Calculated properties

Crystal & Symmetry & Case & Theory & Remark & Volume per atom [Å³/atom] & lab value \\
\hline
PdV4 & Fmmm, #69 & - & HSE03 & - & 13 & - \\
ScMoSnN & P-6m2 & - & BEEF-vdW & - & 16 & - \\
Ga3InAsSb3 & Cm, #8 & at 6 GPa & PET-MAD-S 1.6 (machine-learned potential) & - & 21 & - \\
AgAl7 & Fm-3m & - & EAM (force field) & - & 17 & - \\
WSrF6 & P312, #149 & - & PET-OMat-S (machine-learned potential) & - & 18 & - \\
monoclinic arsenic triselenide & P21/c, #14 & -3% axial strain in the [001] direction & LDA & doubtful: it relaxed to a cell whose proportions differ from the given one's by over 8% & 23 & unstrained As2Se3 (P21/c): volume = 25.93 Å³/atom (diffraction) \\
Lu2Si2O7 & P21/c & - & r2SCAN & - & 12 & Lu2Si2O7 (C2/m): volume = 12.51 Å³/atom (293 K, diffraction) \\
Al2NP & P3m1, #156 & at 7.5 GPa & LDA & - & 14 & - \\
Y3LuB4 & Cm & +1.6% biaxial strain in the (001) plane & MACE-MPA-0 (machine-learned potential) & - & 19 & - \\
Ti3As4 & Pnma, #62 & - & HSE06 & - & 18 & - \\
AgRhTi4 & P4/mmm, #123 & - & r2SCAN+SOC & - & 16 & - \\
Ga2Ag2GeO6 & C2/m, #12 & at 12 GPa & OFR2 & - & 11 & - \\
ordered In0.5Al0.5N & R-3m, #166 & under biaxial strain of +1.6% in the (11-20) plane & LDA & - & 11 & - \\
Cu3Au-type SnPd3 & - & under biaxial strain of +2.4% in the (001) plane & PET-OMat-S (machine-learned potential) & - & 17 & unstrained SnPd3 (Pm-3m): volume = 15.61 Å³/atom (diffraction) \\
Hg6MgSe5Te2 & R3m, #160 & - & HSE06 & - & 31 & - \\
Zn2V6C & I4/mmm, #139 & - & LDA & - & 12 & - \\
CdLiNaO2 & C2/m, #12 & under biaxial strain of +1.5% in the (001) plane & PBEsol & - & 13 & - \\
HgCd2MgTe4 & P-42m, #111 & - & LDA & - & 33 & - \\
Au5Pt3 & R-3m, #166 & - & EAM (force field) & - & 16 & - \\
ordered W0.5Mo0.5O3 & R3m, #160 & at 2 GPa & r2SCAN & - & 14 & - \\
CGe2Pb3Si2 & Cm, #8 & - & HSE06 & - & 24 & - \\
GaIrHfMg & F-43m, #216 & - & MACE-MPA-0+D3(BJ) (machine-learned potential) & - & 16 & - \\
Al4P2AsSb & Pmm2 & - & PBEsol & - & 23 & - \\
VClBr3 & Pmn21 & at 2 GPa & r2SCAN+rVV10 & - & 28 & - \\
Zn2CdMgS4 & P-42m, #111 & - & r2SCAN+D3(BJ) & - & 21 & - \\
MoW2TaN4 & Pmm2, #25 & - & vdW-DF2 & - & 11 & - \\
Al5Rh4Ru & P4/m, #83 & - & PBEsol & - & 13 & - \\
PbIn2Br6 & R3, #146 & - & LDA & - & 33 & - \\
ScNbRu4 & F-43m & - & PET-OMat-S (machine-learned potential) & - & 16 & - \\
dinickel boride & I4/mcm, #140 & at 8 GPa & SOGGA & - & 8 & Ni2B (I4/mcm) at ambient pressure: volume = 8.82 Å³/atom (diffraction) \\
W2Si3C5 & R3m & - & PBEsol & - & 11 & - \\
hafnon (hafnium silicate) & - & - & LDA & - & 11 & volume = 10.73 Å³/atom (diffraction) \\